Computed values

Bi4Sb2Te9 [No. 12] was studied in PET-OMat-S+D3(BJ) (machine-learned potential) (remark: without LO-TO splitting), where its highest zone-center phonon equals 152 cm-1. W2S3Se [P3m1] was studied in PET-OMat-S (machine-learned potential) (remark: doubtful: it includes the strain energy of another functional's geometry), where its formation energy equals -0.72 eV/atom. Within DFT (PBEsol), BiS2 [C2/m] (+1.6% uniaxial strain along [100]) (remark: doubtful) is found to have a hole mass (harmonic mean over directions) of 0.307 m_e. IrRu2Co [P-6m2] was studied in MACE-MPA-0 (machine-learned potential), where its formation energy equals 0.07 eV/atom. Within r2SCAN+rVV10, Zr2Si4C5Ge [No. 156] is found to have a volume of 13.1 Å³/atom. ordered Ge0.5Si2.5N4 [No. 82] ((100) plane strained biaxially by +4.5%) was studied in DFT (r2SCAN), where its static dielectric constant equals 9.6. nickel hexathiohypodiphosphate [No. 12] was studied in PBE+D3(BJ), where its largest spin moment on one atom equals 1.079 μB. In the lab, it shows an ordered moment of 1.05 μB (for Ni, by neutron diffraction). Cu3Au-type Ni3Mn ((111) plane strained biaxially by +1%) was studied in DFT (PBEsol), where its lattice constant a equals 3.522 Å, its density equals 8.783 g/cm³, its mean distance to the nearest neighbour equals 2.478 Å, its shortest distance from Ni to its first shell of neighbours equals 2.478 Å, its longest distance from Ni to its first shell of neighbours equals 2.503 Å and its strain normal to the (111) plane equals -0.517 %. Measurements on unstrained Ni3Mn (L1_2, Pm-3m) find a = 3.593 Å. Within DFT (r2SCAN), LaPrCl6 [No. 174] (+2.4% (0001) biaxial strain, out-of-plane dimension fixed) is found to have a largest spin moment on one atom of 1.857 μB. Within DFT (r2SCAN), MnFe2PtCo8 [No. 25] (remark: doubtful: it includes the strain energy of another functional's geometry) is found to have a formation energy of -0.04 eV/atom. ScVInC [No. 187] was studied in PET-OMat-S (machine-learned potential), where its lowest optical phonon at the zone centre (negative if imaginary) equals 55.99 cm⁻¹. Ni6Ge2P [No. 189] (at 2 gigapascals) was studied in PET-MAD-S 1.6 (machine-learned potential), where its volume equals 11.4 Å³/atom. Within DFT (PBEsol), CaMg14Nb [P-6m2] (-1.6% biaxial strain in the (0001) plane) is found to have a strain normal to the (0001) plane of 0.671 %. In3Al3PSb5 [No. 156] was studied in PET-MAD-S 1.6 (machine-learned potential), where its shear modulus (Hill average) equals 24.24 GPa, its Young's modulus (Hill average) equals 62.56 GPa, its elastic constant C11 equals 83.36 GPa, its elastic constant C12 equals 32.97 GPa, its elastic constant C13 equals 29.12 GPa and its elastic constant C33 equals 99.56 GPa. quartz (silicon(IV) oxide) [No. 154] was studied in AM05, where its calculated band gap equals 5.89 eV. Experimentally, SiO2 (P3221) has a band gap of 9.0 eV (quartz, approximate). NbPtSi2 [No. 47] was studied in PET-OMAD-S (machine-learned potential), where its shear modulus (Hill average) equals 60.57 GPa, its Young's modulus (Hill average) equals 165.0 GPa, its Poisson's ratio (Hill average) equals 0.362, its longitudinal speed of sound in a polycrystal equals 5.294 km/s, its transverse speed of sound in a polycrystal equals 2.461 km/s and its elastic Debye temperature equals 340.0 K.